ZnSiO₃ [Ibam, no. 72], Sn atom occupying a Zn lattice site, site fraction 1/8 by HSE06 => theoretical widest band gap in the vicinity of the Fermi level 3.993 eV, theoretical occupied-unoccupied gap 3.993 eV
Ag₂HPS₄ [P1, no. 1], Ge atom occupying a P lattice site, site fraction 1/4 by TASK => theoretical widest band gap in the vicinity of the Fermi level 2.726 eV, theoretical occupied-unoccupied gap 0.000 eV
ordered Cd₀.₇₅Zn₀.₂₅S₀.₇₅Te₀.₂₅ [P1, no. 1] by r2SCAN0 => theoretical widest band gap in the vicinity of the Fermi level 2.397 eV, theoretical occupied-unoccupied gap 2.397 eV
beta-TaNO, Zr atom occupying a Ta lattice site, site fraction 1/8 by HSE06 => theoretical widest band gap in the vicinity of the Fermi level 2.833 eV, theoretical occupied-unoccupied gap 0.000 eV [observed: undoped TaNO (P21/c): band gap = 2.4 eV (powder, metal-loaded photocatalyst)]
RhBO₃ [R3̄c, no. 167], Pt atom occupying a Rh lattice site, site fraction 1/8 by HSE06 => theoretical widest band gap in the vicinity of the Fermi level 1.512 eV, theoretical occupied-unoccupied gap 0.970 eV, total spin magnetic moment of the cell 1 Bohr magnetons, max. atomic spin moment m_s 0.607 Bohr magnetons
LaSF [Pnma, no. 62], O atom occupying a F lattice site, site fraction 1/8 by PBEsol (remark: doubtful: the moment doesn't fit the electron count, so bands are partly filled on this k-mesh) => theoretical widest band gap in the vicinity of the Fermi level 3.032 eV, theoretical occupied-unoccupied gap 0.000 eV [observed: undoped LaSF (P4/nmm): band gap = 2.8 eV (optical absorption edge)]
Ag2GeS3 [Cmc21] by HSE06 => theoretical widest band gap in the vicinity of the Fermi level 1.655 eV, theoretical occupied-unoccupied gap 1.655 eV [observed: band gap = 1.98 eV (optical absorption edge)]
IrBa₂O₄ [P4/mmm, no. 123] by r2SCAN-L (remark: not the ground state) => theoretical widest band gap in the vicinity of the Fermi level 0.267 eV, theoretical occupied-unoccupied gap 0.267 eV [observed: IrBa2O4 (I4/mmm): band gap = 0.11 eV (film, 295 K, optical absorption edge)]
B₃Si [Imma, no. 74] by LDA => theoretical widest band gap in the vicinity of the Fermi level 1.388 eV, theoretical occupied-unoccupied gap 1.388 eV [observed: band gap = 2.0 eV (diffuse reflectance)]
FeNaFr₂Cl₆ [Fm3̄m, no. 225] by HSE06 => theoretical widest band gap in the vicinity of the Fermi level 3.100 eV, theoretical occupied-unoccupied gap 3.100 eV, max. atomic spin moment m_s 4.199 Bohr magnetons
ReCsF₆ [R3̄, no. 148] by mBEEF => theoretical widest band gap in the vicinity of the Fermi level 3.463 eV, theoretical occupied-unoccupied gap 0.000 eV
Pb₅Mg₃S₇Se [Cm, no. 8], Te atom occupying a S lattice site (site 7 of 7), site fraction 1/21 by HSE06 => theoretical widest band gap in the vicinity of the Fermi level 0.391 eV, theoretical occupied-unoccupied gap 0.391 eV
Ge₅Si [P1̄, no. 2], Ga atom occupying a Ge lattice site (site 5 of 5), site fraction 1/20 by r²SCAN => theoretical widest band gap in the vicinity of the Fermi level 0.301 eV, theoretical occupied-unoccupied gap 0.000 eV
ZnS [P3m1, no. 156], Zr atom occupying a Zn lattice site (site 1 of 8), site fraction 1/24 by vdW-DF2 (remark: doubtful: the moment doesn't fit the electron count, so bands are partly filled on this k-mesh) => theoretical widest band gap in the vicinity of the Fermi level 2.009 eV, theoretical occupied-unoccupied gap 0.000 eV [observed: undoped ZnS (phase not stated): band gap = 3.6 eV (bulk)]
GaSc₆YN₈ [Pmm2, no. 25] by SCAN+rVV10 => theoretical widest band gap in the vicinity of the Fermi level 0.529 eV, theoretical occupied-unoccupied gap 0.529 eV
PbBaO₃ [Imma, no. 74] by HSE06 => theoretical widest band gap in the vicinity of the Fermi level 0.519 eV, theoretical occupied-unoccupied gap 0.519 eV
AlYGeO₅ [Pbam, no. 55] by WC => theoretical widest band gap in the vicinity of the Fermi level 4.090 eV, theoretical occupied-unoccupied gap 4.090 eV
CoGa₁₅N₁₆ [Im3̄m, no. 229] by B3PW91 => theoretical widest band gap in the vicinity of the Fermi level 2.258 eV, theoretical occupied-unoccupied gap 2.258 eV
TlAgLi₂Cl₆ [R3, no. 146], In atom occupying a Tl lattice site, site fraction 1/4 by OFR2 => theoretical widest band gap in the vicinity of the Fermi level 1.497 eV, theoretical occupied-unoccupied gap 1.198 eV
BaSbAsO₆ [P312, no. 149], neutral H interstitial defect, 27 atoms/cell by HSE06 => theoretical widest band gap in the vicinity of the Fermi level 2.459 eV, theoretical occupied-unoccupied gap 1.626 eV, total spin magnetic moment of the cell 1 Bohr magnetons, max. atomic spin moment m_s 0.200 Bohr magnetons
AlAgMg₂S₄ [I4̄2m, no. 121], Zn atom occupying a Mg lattice site, site fraction 1/10 by HSE06 => theoretical widest band gap in the vicinity of the Fermi level 3.486 eV, theoretical occupied-unoccupied gap 3.486 eV
AuRbI₄O₁₂ [C2, no. 5], Mo atom occupying an I lattice site (site 1 of 2), site fraction 1/8 by HISS (remark: doubtful) => theoretical widest band gap in the vicinity of the Fermi level 2.081 eV [observed: undoped AuRbI4O12 (C2): band gap = 2.5 eV]
KGaCr2O8 [C2/m] by DD-r2SCANH => theoretical widest band gap in the vicinity of the Fermi level 5.194 eV, theoretical occupied-unoccupied gap 5.194 eV
delafossite InCuO₂ [R3̄m, no. 166] by BEEF-vdW => theoretical widest band gap in the vicinity of the Fermi level 0.524 eV, theoretical occupied-unoccupied gap 0.524 eV
ordered InP₀.₈As₀.₂ [I4̄, no. 82] by HLE17 => theoretical widest band gap in the vicinity of the Fermi level 0.701 eV, theoretical occupied-unoccupied gap 0.701 eV
ordered In₀.₅Ga₀.₁₂₅Al₀.₃₇₅N [Pm, no. 6], neutral vacancy on the In sublattice (site 3 of 4), 32 atoms/cell by HSE06 => theoretical widest band gap in the vicinity of the Fermi level 0.392 eV, theoretical occupied-unoccupied gap 0.262 eV, total spin magnetic moment of the cell 3 Bohr magnetons, max. atomic spin moment m_s 0.644 Bohr magnetons
FrTe [Pbam, no. 55], Se atom occupying a Te lattice site, site fraction 1/16 by mTASK => theoretical widest band gap in the vicinity of the Fermi level 2.259 eV, theoretical occupied-unoccupied gap 2.259 eV
MoOBr₄ [I4, no. 79] by HSE06 => theoretical widest band gap in the vicinity of the Fermi level 1.234 eV, theoretical occupied-unoccupied gap 1.234 eV
Ga5Al2As7 [Imm2], Si substituting for Ga (site 3 of 3), 1 in 10 by r2SCAN+rVV10 => theoretical widest band gap in the vicinity of the Fermi level 1.100 eV, theoretical occupied-unoccupied gap 0.000 eV
TiGeO₄ [Pmmm, no. 47] by HSEsol => theoretical widest band gap in the vicinity of the Fermi level 3.185 eV, theoretical occupied-unoccupied gap 3.185 eV
ordered Hf₀.₅Zr₀.₅O₂ [I4₁/amd, no. 141] by HSE06 => theoretical widest band gap in the vicinity of the Fermi level 5.157 eV, theoretical occupied-unoccupied gap 5.157 eV
rhombohedral double perovskite TaBiBa₂O₆, Ga atom occupying a Ta lattice site, site fraction 1/4 by HSE03 => theoretical widest band gap in the vicinity of the Fermi level 1.454 eV, theoretical occupied-unoccupied gap 0.491 eV [observed: TaBiBa2O6 (R-3): band gap = 3.2 eV (film, 40 nm, optical absorption)]